Calculated properties

PBEsol run on Cs2SnClBr5 (space group I4mm) finished: formation energy = -1.44 eV per atom
LDA run on molybdenum cobalt nickel silicide Mo₃Co₂NiSi₃ (space group P3m1, trigonal) finished: formation energy = -0.07 eV per atom
LDA run on gallium bismuthide (GaBi) (space group Pm3̄m, cubic) finished: formation energy = 0.11 eV per atom
LDA run on ScPTe (space group P4/nmm, tetragonal) finished: formation energy = -1.06 eV per atom
SevenNet-0 (machine-learned potential) run on KDyO2 (space group R-3m) finished: formation energy = -2.80 eV per atom
MACE-MPA-0 (machine-learned potential) run on LaSc₃As₄Se₄ (space group Pm, monoclinic) finished: formation energy = -1.25 eV per atom
LDA run on VPt₃ intermetallic (space group Pmmn, orthorhombic) (remark: doubtful: it includes the strain energy of another functional's geometry) finished: formation energy = -0.45 eV per atom [experimental value: VPt3 (I4/mmm): formation enthalpy -110 kJ/mol (direct synthesis calorimetry at 1473 K)]
SevenNet-l3i5+D3(BJ) (machine-learned potential) run on C₁₆H₈S₃ (space group P2₁2₁2₁, orthorhombic) finished: formation energy = 0.03 eV per atom
r2SCAN+SOC run on Y8C2BiP3 (space group Amm2) finished: formation energy = -0.93 eV per atom
HSE06 run on tantalum molybdenum nitride TaMoN (space group P4/nmm, tetragonal) (remark: doubtful: it includes the strain energy of another functional's geometry) finished: formation energy = -0.88 eV per atom
r2SCAN run on MnRu₅Ga₄ intermetallic (space group P4/mmm, tetragonal) finished: formation energy = -0.31 eV per atom
MS2 run on SrCu₂SiSe₄ (space group I222, orthorhombic) (remark: doubtful: it includes the strain energy of another functional's geometry) finished: formation energy = -0.71 eV per atom
PET-OMAD-S (machine-learned potential) run on CdZn₃Se₃Te (space group Imm2, orthorhombic) finished: formation energy = -0.56 eV per atom
SevenNet-0 (machine-learned potential) run on HfCoGa₂ intermetallic (space group Cmcm, orthorhombic) finished: formation energy = -0.48 eV per atom
WC run on Rh5Sn3 (space group Cmmm) (remark: doubtful: it includes the strain energy of another functional's geometry) finished: formation energy = -0.38 eV per atom
r2SCAN run on hafnium titanium bismuth arsenide Hf₃TiBi₂As₂ (space group P3̄m1, trigonal), P-3m1 order with 0% unlike pairs finished: formation energy = -0.72 eV per atom
PBEsol run on Cd₃ZnSe₃Te (space group Pm, monoclinic) finished: formation energy = -0.53 eV per atom
SevenNet-0+D3(BJ) (machine-learned potential) run on GeP₂O₆F₂ (space group P3̄, trigonal) finished: formation energy = -2.20 eV per atom
PBEsol+SOC run on Pb₄Se₃Te, 2D form (remark: doubtful: it includes the strain energy of another functional's geometry) finished: formation energy = -0.33 eV per atom
SevenNet-0 (machine-learned potential) run on ZnMoN2 (space group P-3m1) finished: formation energy = -0.05 eV per atom
HSE06 run on FeIr4Al3 (space group P4/mmm) finished: formation energy = -0.98 eV per atom
r2SCAN run on radium iridium palladium selenide RaIrPdSe₆ (space group P6̄m2, hexagonal) (remark: doubtful: the cell's symmetry or starting geometry may have kept it from a lower structure) finished: formation energy = -0.49 eV per atom
r2SCAN run on beryllium silver tin telluride BeAg₂SnTe₄ (space group Ama2, orthorhombic) finished: formation energy = -0.19 eV per atom
RPA@r2SCAN run on Ta₂Ag intermetallic (space group Fmmm, orthorhombic) (remark: doubtful: it includes the strain energy of another functional's geometry) finished: formation energy = 0.16 eV per atom
PBEsol run on Ti₂MnNi₂CoAl₂ (space group P4̄m2, tetragonal) finished: formation energy = -0.55 eV per atom
r2SCAN run on Mn₂Co₅Pt intermetallic (space group P4mm, tetragonal) (remark: doubtful: it relaxed to a cell whose proportions differ from the given one's by over 8%) finished: formation energy = -0.18 eV per atom
PBEsol run on BaMoAsO6 (space group P-31c) (remark: doubtful) finished: formation energy = -2.10 eV per atom
optB88-vdW run on indium cobalt nickel selenide InCo₄NiSe₈ (space group F4̄3m, cubic) (remark: doubtful: it includes the strain energy of another functional's geometry) finished: formation energy = -0.30 eV per atom
HSE06 run on Li₂ZnGeTe₄ (space group I4̄2m, tetragonal) finished: formation energy = -0.61 eV per atom
r2SCAN run on zirconium tin boride Zr₂SnB (space group R3̄m, rhombohedral) finished: formation energy = -0.64 eV per atom
r2SCAN run on niobium zirconium tungsten carbide NbZrW₂C₄ (space group P2/m, monoclinic) finished: formation energy = -0.39 eV per atom
r2SCAN run on Be₂Si₂P₃As (space group C2, monoclinic) finished: formation energy = -0.41 eV per atom